Calculated properties

wollastonite (CaSiO<sub>3</sub>) in P-1 was studied in r2SCAN, where its theoretical smallest direct gap equals 5.73 eV.
As measured, K2HgSnSe4 (tetragonal) has a band gap of 2.01 eV and a density of 5.237 g/cm³ (X-ray density). tetragonal K<sub>2</sub>HgSnSe<sub>4</sub> in I-42m was studied in HSEsol, where its theoretical smallest direct gap equals 2.46 eV, its theoretical band gap with SOC equals 2.32 eV, its ρ equals 5.30 g cm⁻³ and its E<sub>compound</sub> − E<sub>competing</sub> phases equals -15 meV per atom.
In experiments on BaSnS2 (P21/c), the band gap is 2.4 eV (monoclinic). monoclinic BaSnS<sub>2</sub> in P2<sub>1</sub>/c was studied in HSE06, where its theoretical smallest direct gap equals 2.44 eV.
tetragonal CuGa<sub>3</sub>As<sub>2</sub>Te<sub>2</sub> in P-4m2 was studied in HSE06, where its theoretical smallest direct gap equals 0.93 eV and its theoretical band gap with SOC equals 0.76 eV.
cubic CuBC<sub>4</sub>N<sub>4</sub> in P-43m was studied in HSE06, where its theoretical smallest direct gap equals 5.00 eV.
monoclinic Cu<sub>3</sub>PSe<sub>3</sub>S in Cm was studied in HSE06, where its theoretical smallest direct gap equals 1.26 eV.
When Ru2Ge3 (P-4c2) is measured, the band gap is 0.34 eV (high-temperature, thermal gap). Within HSE06, Ru2Ge3 in P-4c2 is found to have a theoretical smallest direct gap of 0.78 eV.
Within HSEsol, monoclinic MgB<sub>2</sub>O<sub>4</sub> in C2/c is found to have a theoretical smallest direct gap of 9.10 eV, a ρ of 3.40 g cm⁻³ and an E<sub>compound</sub> − E<sub>competing</sub> phases of 16 meV per atom.
Within HSE06, tetragonal Ag<sub>2</sub>CdSiTe<sub>4</sub> in I-4 is found to have a theoretical smallest direct gap of 1.44 eV.
Within r2SCAN, Zn2GeSiAs4 in I-4 is found to have a theoretical smallest direct gap of 1.08 eV.
cubic Sr<sub>3</sub>CaO<sub>4</sub> in Pm-3m was studied in HSE06, where its theoretical smallest direct gap equals 4.86 eV.
cubic In<sub>4</sub>As<sub>3</sub>P in P-43m was studied in HSE06, where its theoretical smallest direct gap equals 0.65 eV.
tetragonal CdZnTe<sub>2</sub> in P-4m2 was studied in HSE06, where its theoretical smallest direct gap equals 1.82 eV.
When Th3N4 (R-3m) is measured, the band gap is 1.7 eV and the density is 10.54 g/cm³ (Al4C3 type, 298 K, X-ray density, X-ray powder diffraction). rhombohedral Th<sub>3</sub>N<sub>4</sub> in R-3m was studied in HSE06, where its theoretical smallest direct gap equals 2.84 eV, its theoretical band gap with SOC equals 2.27 eV, its ρ equals 10.63 g cm⁻³ and its E<sub>compound</sub> − E<sub>competing</sub> phases equals -284 meV per atom.
Within r2SCAN+rVV10, orthorhombic K<sub>2</sub>TeS<sub>2</sub> in Cmc2<sub>1</sub> is found to have a theoretical smallest direct gap of 1.38 eV.
Within HSE06, orthorhombic MnNb<sub>2</sub>O<sub>6</sub> in Pbcn is found to have a theoretical smallest direct gap of 3.46 eV and a theoretical band gap with SOC of 3.43 eV.